Calculated properties

Task: estimate the DFT-PBEsol result for the (110) surface of LiGaSe2 in I-42d, tetragonal (8.3 Å thick film).
Answer: ionization energy 6.06 eV

Q: What does PBE+D3 give for a 2D form of 4H-SnS2 in P63mc, hexagonal (3L)?
A: The ionization energy is 6.66 eV.
When SnS2 (P-3m1) is measured, the ionisation energy is 6.44 eV (single crystal, 300 K, slight surface contamination, possible band bending, XPS).

Q: What does DFT-PBEsol give for the (010) surface of ScInN2 in Pmmn (4.6 Å film)?
A: The ionization energy is 4.18 eV.

Task: estimate the DFT-HSE06 result for the (010) surface of In2AlP2Sb in Imm2, orthorhombic (8.6 Å thick film).
Answer: ionization energy 5.01 eV

Task: estimate the DFT-PBEsol result for the (11-20) surface of Al2CS in R-3m, rhombohedral (9.6 Å thick film).
Answer: ionization energy 4.78 eV

Task: estimate the DFT-r2SCAN result for the (11-20) surface of RbKH2 in R-3m (8.3 Å film).
Answer: ionization energy 3.49 eV

Q: What does DFT-HSE06 give for the (100) surface of Al3As2Sb in I-4m2 (6.3 Å film)?
A: The ionization energy is 5.40 eV.

Q: What does DFT-PBEsol give for the (11-20) surface of wurtzite BN (3.8 Å thick film)?
A: The ionization energy is 6.25 eV.

Q: What does PBE+D3(BJ) give for the (010) surface of orthorhombic CsPbBr3 in Pnma, orthorhombic (6.8 Å thick film)?
A: The ionization energy is 5.67 eV.
When CsPbBr3 (Pnma) is measured, the ionisation energy is 5.91 eV (film, UPS).

Task: estimate the DFT-PBEsol result for the (10-10) surface of wurtzite Si0.5Ge0.5 (H-terminated 10.1 Å slab).
Answer: ionization energy 4.36 eV

Task: estimate the vdW-DF-cx result for the (11-20) surface of InGaZnO4 in R3m, rhombohedral (6.6 Å thick film).
Answer: ionization energy 6.36 eV

Task: estimate the DFT-r2SCAN result for the (110) surface of rutile HfO2 in P42/mnm, tetragonal (10.1 Å thick film).
Answer: ionization energy 7.26 eV

Q: What does SCAN give for the (11-20) surface of alpha-GeTe (6.2 Å thick film)?
A: The ionization energy is 4.91 eV.

Task: estimate the HSE06@PBE result for a 2D form of ordered InSe0.5S0.5 in P3m1, trigonal (2L).
Answer: ionization energy 6.16 eV

Task: estimate the DFT-PBEsol result for the (11-20) surface of ordered In0.5Al0.5N in P3m1, trigonal (9.9 Å thick film).
Answer: ionization energy 5.35 eV

Q: What does DFT-PBE give for the (110) surface of TiNiSi in F-43m, cubic (3.9 Å thick film)?
A: The ionization energy is 4.10 eV.

Q: What does DFT (LDA) give for the (010) surface of TiSiO4 in Cmmm, orthorhombic (9.5 Å thick film)?
A: The ionization energy is 7.83 eV.

Task: estimate the DFT-PBEsol result for the (11-20) surface of Sn2CGe in R3m, rhombohedral (7.9 Å thick film).
Answer: ionization energy 4.16 eV

Q: What does LAK give for the (010) surface of alpha-PbF2 in Pnma (5.8 Å film)?
A: The ionization energy is 6.31 eV.

Task: estimate the DFT (LDA) result for the (11-20) surface of InAl2N2As in P3m1, trigonal (3.5 Å thick film).
Answer: ionization energy 5.71 eV

Q: What does DFT-PBEsol give for the (11-20) surface of ordered Cd0.5Hg0.5Te in P3m1, trigonal (6.9 Å thick film)?
A: The ionization energy is 5.30 eV.

Q: What does revPBE+D3(BJ) give for a 2D form of ordered In0.75Ga0.25Se in Pm, monoclinic (1L) (remark: doubtful)?
A: The ionization energy is 5.99 eV.

Task: estimate the DFT-r2SCAN result for the (010) surface of Ta2O5 in Pmmn, orthorhombic (6.5 Å thick film).
Answer: ionization energy 5.87 eV

Q: What does rev-vdW-DF2 give for the (11-20) surface of ordered Cd0.5Hg0.5S in P3m1, trigonal (6.2 Å thick film)?
A: The ionization energy is 6.11 eV.

Task: estimate the DFT-PBEsol result for the (010) surface of hydrophilite (CaCl2) (12.8 Å thick film).
Answer: ionization energy 7.84 eV

Task: estimate the DFT (LDA) result for a sheet of GeSb2Se4 in R3m (1 layer) (remark: doubtful).
Answer: ionization energy 5.92 eV

Task: estimate the DFT-PBEsol result for the (010) surface of ordered InP0.4As0.2Sb0.4 in Cm, monoclinic (6.5 Å thick film).
Answer: ionization energy 4.90 eV

Q: What does HSE06@PBE give for the (001) surface of PbI2 in P42/mnm, tetragonal (9.5 Å thick film)?
A: The ionization energy is 6.34 eV.

Task: estimate the WC result for the (11-20) surface of CuPt-ordered GaP0.5As0.5 (5.9 Å thick film).
Answer: ionization energy 5.20 eV

Task: estimate the DFT-HSE06 result for a 2D form of ordered HfSe1.5S0.5.
Answer: ionization energy 6.07 eV

Q: What does DFT-PBE give for the (010) surface of InAlO3 in Cc, monoclinic (9.2 Å thick film)?
A: The ionization energy is 6.56 eV.

Q: What does DFT-PBE give for the (110) surface of alpha-CuInSe2 (6.2 Å thick film)?
A: The ionization energy is 5.17 eV.
As measured, CuInSe2 (I-42d) has an ionisation energy of 5.65 eV (single crystal, (011) face, photoelectron spectroscopy).